| formula | space group | system | observed | functional | remark | formation energy [eV/atom] |
|---|---|---|---|---|---|---|
| Ir3Te5Se | Cm | - | - | PET-MAD-S 1.6 (machine-learned potential) | - | -0.35 |
| Co1 I1 P1 | Pca2_1, #29 | - | - | MACE-MPA-0 (machine-learned potential) | doubtful: it includes the strain energy of another functional's geometry | -0.09 |
| S1 Se1 W1 | P-3m1, #164 | - | - | PBE+D3(BJ) | - | -0.75 |
| Al1 Zn1 | R-3m, #166 | - | - | SevenNet-l3i5 (machine-learned potential) | doubtful: it relaxed to a cell whose proportions differ from the given one's by over 8% | 0.00 |
| As1 Sb1 Se2 Te1 | R3m, #160 | freestanding sheet, 1-layer-thick film | - | PBE+D3 | doubtful: it includes the strain energy of another functional's geometry | -0.05 |
| Hf3 N6 Nb2 Ta1 | P3m1, #156 | - | - | PBEsol | doubtful: it includes the strain energy of another functional's geometry | -1.61 |
| NaCl (common salt) | - | - | formation enthalpy = -411.15 kJ/mol (298.15 K) | PET-MAD-S 1.6 (machine-learned potential) | - | -2.11 |
| N1 Se3 Tl3 | R3m, #160 | - | - | PET-MAD-S 1.6 (machine-learned potential) | - | 0.05 |
| WMo3 | Cmmm | - | - | r2SCAN | doubtful: it includes the strain energy of another functional's geometry | 0.01 |
| Hf2 Nb1 O8 Ti1 | Pmmm, #47 | - | - | MACE-MPA-0 (machine-learned potential) | - | -3.28 |
| Mo1 S3 Se1 W1 | Cm, #8 | freestanding sheet, 1-layer-thick film | - | PBE+D3(BJ) | - | -0.80 |
| Cd1 Mg1 O3 Zn1 | P3m1, #156 | - | - | PBEsol | - | -1.70 |
| ordered GaP0.5Sb0.5 | P3m1, #156 | - | - | MACE-MPA-0 (machine-learned potential) | - | -0.22 |
| Cl1 Cs2 I5 Pb1 Sn1 | Pmmm, #47 | - | - | PET-OMat-S (machine-learned potential) | - | -1.17 |
| Cd2 Hg3 Te6 Zn1 | P1, #1 | - | - | MACE-MPA-0 (machine-learned potential) | - | -0.34 |
| orthorhombic tridymite (silicon(IV) oxide) | C222_1, #20 | - | SiO2 (tridymite): formation enthalpy = -217.1 kcal/mol | PBE | - | -2.81 |
| WC-type NbN | P-6m2 | - | NbN (phase not stated): formation enthalpy = -56.2 kcal/mol (298 K) | PBEsol | doubtful: it includes the strain energy of another functional's geometry | -1.35 |
| beta-strontium disilicide | I4_1/amd, #141 | - | formation enthalpy = -120.9 kJ/mol, or -0.4177 eV/atom (298 K, Knudsen effusion mass spectrometry and weight loss) | r2SCAN | doubtful: it includes the strain energy of another functional's geometry | -0.41 |
| C2 Ge1 O4 Si3 | C2, #5 | - | - | optB88-vdW | doubtful: it includes the strain energy of another functional's geometry | -1.37 |
| ordered PbSe0.8Te0.2 | C2/m, #12 | - | - | r2SCAN | doubtful: it includes the strain energy of another functional's geometry | -0.65 |
| orthorhombic barium difluoride | - | - | BaF2 (fluorite, Fm-3m): formation enthalpy = -1209 kJ/mol | PBEsol | doubtful: it includes the strain energy of another functional's geometry | -4.03 |
| C5 Mo1 Si4 | P3m1, #156 | - | - | PBEsol | - | -0.03 |
| O5 Ru1 W1 | Amm2, #38 | - | - | PBE | doubtful: it includes the strain energy of another functional's geometry | -1.54 |
| Pt1 Se1 Te1 | P3m1, #156 | - | - | PW91 | doubtful: it includes the strain energy of another functional's geometry | -0.23 |
| Ge3 Pb3 Se6 Sn2 Te2 | Cm, #8 | - | - | LDA | doubtful: it includes the strain energy of another functional's geometry | -0.26 |
| Hf1 N2 Nb1 | P-6m2, #187 | - | - | PBE | - | -1.40 |
| Al1 Ga1 In2 O6 | R3, #146 | - | - | PBE | - | -1.94 |
| Al2 As2 In2 P1 Sb1 | Pmm2, #25 | - | - | MACE-MPA-0 (machine-learned potential) | - | -0.30 |
| N7 Sc6 Y1 | R-3m, #166 | - | - | MACE-MPA-0 (machine-learned potential) | - | -1.90 |
| MnFeAl2Sn2 | P-4m2 | - | - | PET-OMat-S (machine-learned potential) | - | -0.08 |
| Al1 Ga2 In3 O12 Zn3 | Cm, #8 | - | - | PBE | - | -1.77 |
| Cs2SiP2 | Ibam | - | - | PBEsol | - | -0.53 |